DFT results

GGA-PBE predicts that CrLiTe2 (P-3m1) has a formation energy of -0.5 eV per atom.

a learned potential, on slabs that it relaxed and DFT didn't predicts that B2 AlNi has a mean surface energy of the equilibrium shape, from slabs that a learned potential relaxed and DFT didn't of 1.94 J/m², a share of the equilibrium shape on its main form of face, from slabs that a learned potential relaxed and DFT didn't of 97 %, a flatness of the equilibrium shape, from slabs that a learned potential relaxed and DFT didn't of 1, an elongation of the equilibrium shape, from slabs that a learned potential relaxed and DFT didn't of 1 and a sphericity of the equilibrium shape, from slabs that a learned potential relaxed and DFT didn't of 0.91.

r2SCAN+rVV10 predicts that CdS2O7 (C2/c) has a calculated band gap of 4.1 eV.

r2SCAN+rVV10 gives H3KLi2O3 (P21/m) a volume of 9 Å³ per atom.

r2SCAN+rVV10 gives O2Si (C2/m) (NSP calculation) a formation energy of -3.0 eV per atom. In the lab, O2Si (low-temperature quartz, P3121) shows a formation enthalpy of -911.5 kJ/mol (298 K).

r2SCAN+rVV10 predicts that LiNbSe2 (P31m) has a volume of 19 Å³ per atom.

r2SCAN+U predicts that Fe(BF4)F (P4/n) has a formation energy of -2.9 eV per atom.

r2SCAN+rVV10 gives KS2U (R-3m) (remark: the magnetic order is undecided) a largest atomic moment of 2.52 μB, a magnetisation of 0.33 T, a size of the spin polarisation at Fermi level of 100 % and a lead of parallel spins over the best other order of 0.0 meV per magnetic atom.

r2SCAN meta-GGA gives Mg2P2Zn (P3m1) (remark: with a line 100% as strong at 228 cm⁻¹) a strongest infrared line of 235 cm⁻¹.

r2SCAN+U gives RbV2O5 (P1) (remark: the magnetic order is undecided) a magnetic moment of 0.0 μB per atom.

GGA-PBE gives CoBe2 (I4/mmm) a formation energy of -0.3 eV per atom.

r2SCAN+rVV10 predicts that AgLi2Sb (F-43m) has a formation energy of -0.5 eV per atom.

r2SCAN+U gives Co2FeO12Sb3 (P21212) a largest altermagnetic splitting of 0.14 eV, a mean altermagnetic splitting of 0.023 eV and a lead of the best altermagnetic order over the best other of 0.0 meV per magnetic atom.

r2SCAN meta-GGA predicts that Pd3S2Tl3 (P-3m1) has a density of 7.40 g/cm³, an energy above competing phases of 76 meV/atom, a cohesive energy of 3.38 eV/atom and a states at Fermi level of 0.60 per eV per atom.

r2SCAN+rVV10 predicts that Mg(ClO4)2·2H2O (C2/m) has a density of 2.37 g/cm³, an energy above competing phases of 45 meV/atom and a cohesive energy of 3.27 eV/atom.

r2SCAN meta-GGA predicts that CsMn3O6 (Cm) has a volume of 15 Å³ per atom.

GGA-PBE predicts that CsOH·4H2O (P1) has a magnetic moment of 0.0 μB per atom.

r2SCAN meta-GGA gives Al3CoNi4Zn2 (P4/mmm) a magnetic moment of 0.0 μB per atom.

DD-r2SCANH with spin-orbit coupling gives antiperovskite AuK3O an excess of the least direct gap over the band gap by DD-r2SCANH of 0.07 eV.

r2SCAN+U gives Co2O5Sr2 (Cmcm) a formation energy of -2.1 eV per atom.

HSE06 hybrid DFT gives BaS3Ti (Cmc21) a calculated band gap of 0.8 eV. In experiments on BaS3Ti (hexagonal room-temperature phase, P63cm), the band gap is 0.3 eV (300 K, scanning tunnelling spectroscopy).

HSE06 hybrid DFT gives H2Si2CO3 (P21) a volume of 12 Å³ per atom.

r2SCAN meta-GGA gives Li3S4Ta (P2/c) a volume of 17 Å³ per atom.

r2SCAN meta-GGA gives GdOF (I4/m) a density of 5.09 g/cm³, an energy above competing phases of 199 meV/atom and a cohesive energy of 6.49 eV/atom. As measured, GdOF (phase not stated) has a density of 7.67 g/cm³.